Simulation summary

SrAg2S2 (space group I41/amd) was studied in HSE, where its calculated band gap E_g equals 2.96 eV.
Within r²SCAN, CsRb2BiV2O8 (space group #164) is found to have an E_f of -2.32 eV/atom.
The (0001) face of LiBC (space group #194) was studied in r²SCAN, where its electron work function equals 1.52 eV.
Within r2SCAN+rVV10, Cd3(OH)6·2H2O (space group P2/m) is found to have a crystallographic density D_x of 4.08 g/cm^3 and a cohesive energy of 3.52 eV/atom.
Ba3CaTb8Pd4O20 (space group #79) was studied in r²SCAN, where its crystallographic density D_x equals 8.21 g/cm^3 and its signed distance to the hull of all other phases (positive above) equals 33 meV/atom.
Within r²SCAN, MgO2 (space group Pa-3) is found to have a calculated band gap E_g of 4.69 eV. In experiments on MgO2 (Pa-3), the optical gap is 4.41 eV (nanostructure, UV-Vis absorption).
TlLaOF2 (space group #129) was studied in vdW-DF-cx, where its crystallographic density D_x equals 7.17 g/cm^3 and its signed distance to the hull of all other phases (positive above) equals 21 meV/atom.
Within HSE, PbCdTeO6 (space group P-31c) is found to have a calculated band gap E_g of 2.21 eV.
tetragonal NbO(PO4) was studied in r2SCAN+rVV10, where its crystallographic density D_x equals 4.10 g/cm^3 and its cohesive energy equals 6.24 eV/atom.
Within r²SCAN, Nd4Ni2PbSb3 (space group #35) is found to have an E_f of -0.99 eV/atom.
Ge:Ga (N_Ga = 10^20.08 cm⁻³, T_growth = 825 °C) was studied in HSE (25% exact exchange in Si, 33% in Ge) defect energies in mass action, where its log10 of the p-type carrier density in 1/cm³ equals 20.08 and its supersaturation of the dopant equals -0.404 eV.
BaRhGe3 (space group #107) was studied in r²SCAN, where its mean atomic volume equals 21.2 Å³/atom.
tuite (Ca3(PO4)2) was studied in DD-r2SCANH, where its bandgap difference (lowest direct − fundamental, DD-r2SCANH) equals 0.00 eV.
Within r²SCAN, the (101) face of Rh2Ge (space group #62) is found to have a specific surface energy of 1.89 J m-2.
Within r²SCAN, CaNi4Al2 (space group #136) is found to have a magnetization M of 0.00 Bohr magnetons per atom.
HfCoGa5 (space group P4/mmm) was studied in GGA-PBE, where its E_f equals -0.34 eV/atom.
Within r2SCAN+rVV10, Na6MgCl8 (space group #225) is found to have a mean atomic volume of 22.6 Å³/atom.
Ga incorporated in Si(001) at ε = +4% under Br exposure with Δμ(Br) = −0.72 eV was studied in r²SCAN, where its surface energy γ equals 1.01 J m-2, its surface-clearing potential equals -1.12 eV, its distance to the nearest phase boundary equals 0.35 eV and its energy of segregation equals -0.757 eV.
KBaScSi2O7 (space group #11) was studied in r²SCAN, where its E_f equals -3.23 eV/atom.
Within HSE, Pr2Sm2O4Se3 (space group #38) (remark: 4f levels left out) is found to have a calculated minimum direct band gap of 2.23 eV.
Within r²SCAN, Fe2P-type Pd2Si is found to have a magnetization M of 0.00 Bohr magnetons per atom.
KLiIr4Si4 (space group P4/mmm) was studied in GGA-PBE, where its magnetization M equals 0.00 Bohr magnetons per atom.
Within the study of a defect (r2SCAN+rVV10, against HSE06's band edges), H_i in LiSr2Cu3Se4 (space group #31) is found to have a defect formation energy at mid-gap under the most favorable growth conditions of 1.85 eV and a defect formation energy of interstitial hydrogen in the +1 charge state for E_F at the top of the valence band of 1.41 eV.
Within HSE (25% exact exchange, 33% in cubic BN), BAs:Be (N_Be = 10^19.2 cm⁻³, T_growth = 900 °C, anion share = 0.5) is found to have an acceptor binding energy of 0.0488 eV.